* tetragonal EuNiGe3 in I4mm: PET-OMat-S (machine-learned potential) volume per atom 19 Å3/atom
* trigonal Bi2CF2 in P-3m1, using the Y2CF2 cell parameters: GGA-PBEsol C44 70.11 GPa, ν_H 0.388, polycrystalline longitudinal sound velocity 4.740 km/s, S-wave velocity of the polycrystalline material 2.026 km/s, Debye temperature derived from elastic moduli 280.1 K
* orthorhombic Mn3CdTeO8 in Fdd2: r²SCAN largest atomic spin magnetic moment 4.460 Bohr magnetons
* CH3F2NOS in P-1, -2% biaxial strain in the (100) plane: HSE06+D3 calculated minimum direct energy gap 7.071 eV, elastic strain energy 0.902 meV/atom, mean in-plane stress (negative in compression) -0.258 GPa
* orthorhombic TaNi in Pmma: HSEsol+SOC electronic DOS in a window of about ±0.4 eV centered on the Fermi energy 0.645 states/eV per atom
* monoclinic Zr2Ir2Cu in C2/c: r²SCAN+rVV10 electronic DOS in a window of about ±0.2 eV centered on the Fermi energy 0.794 states/eV per atom
* trigonal Ti5Ir3Ga2 in P3m1: DFT-LDA electronic DOS in a window of about ±0.2 eV centered on the Fermi energy 1.077 states/eV per atom
* monoclinic MnV2S2Se2 in C2/m, parallel magnetic moments: WC electronic DOS in a window of about ±0.4 eV centered on the Fermi energy 0.665 states/eV per atom, spin polarisation near the Fermi level 4.96 %, largest atomic spin magnetic moment 3.826 Bohr magnetons
* tetragonal Cu2CoCl4 in I-42m: HSE ΔH_f -0.9 eV/atom
* Nb3Ru3Ge2Si in P31m: PET-OMat-S (machine-learned potential) arithmetic mean of the Voigt and Reuss shear moduli 82.92 GPa, E_Hill 217.8 GPa, C11 325.5 GPa, C12 152.0 GPa, C13 143.0 GPa, C33 242.9 GPa
* tetragonal Cu3AgIn5 in I-4m2, [001], [100] shear strain component = +4.5%: r²SCAN electronic DOS in a window of about ±0.2 eV centered on the Fermi energy 0.310 states/eV per atom, elastic strain energy 3.393 meV/atom, shear stress 1.173 GPa
* rhombohedral RuNi2AgCu4 in R-3m: r²SCAN lattice parameter along the a axis 4.115 Å, lattice parameter c 20.19 Å, crystallographic density D_x 9.764 g/cm3, avg. NN distance r_NN 2.479 Å
* tetragonal MgCdSe2 in I-42d: GGA-PBEsol calculated energy gap 1.5 eV
* tetragonal MgY2Cu2 in P4/mbm: GGA-PBEsol volume per atom 21 Å3/atom; vs experimental value: volume = 21.76 Å³/atom (diffraction)
* rhombohedral Ni3Au2Ga2 in R-3m: r²SCAN Debye temperature derived from elastic moduli 250.3 K
* BaAs3 in C2/m, -1% uniaxial strain along [001]: AM05 electronic DOS in a window of about ±0.2 eV centered on the Fermi energy 0.105 states/eV per atom, elastic strain energy 0.427 meV/atom, applied uniaxial stress (σ > 0 for tension) -0.513 GPa
* trigonal Fe5Sn in P-3m1, -4.5% biaxial strain in (0001), no Poisson relaxation: GGA-PBEsol electronic DOS in a window of about ±0.2 eV centered on the Fermi energy 0.829 states/eV per atom, spin polarisation near the Fermi level -20.77 %, largest atomic spin magnetic moment 2.310 Bohr magnetons, mean in-plane stress (negative in compression) -26.06 GPa
* hexagonal CoAl6Ge2 in P-6: DFT-LDA calculated energy gap 0.0 eV
* triclinic IF3 in P-1: HSE06+D3 calculated energy gap 3.2 eV
* tetragonal ScHfGa in P4/nmm, using the ScHfSn cell parameters: v2-sregTM electronic DOS in a window of about ±0.2 eV centered on the Fermi energy 0.884 states/eV per atom
* alpha-Fe2O3 in R-3c: r²SCAN ΔH_f -1.5 eV/atom; vs experimental value: formation enthalpy = -197.5 kcal/mol
* Co3GaC in Pm-3m: RPA@r²SCAN ΔH_f 0.0 eV/atom
* ferroelectric LiNbO3 in R3c: DD-r²SCANH calculated energy gap 5.7 eV; vs experimental value: band gap = 4.0 eV (trigonal)
* tetragonal CS2 in P4_2/mnm, (001) biaxial strain, ε = +0.75%: DFT-LDA lowest optical phonon frequency at Γ (imaginary shown as negative) 45.37 cm^-1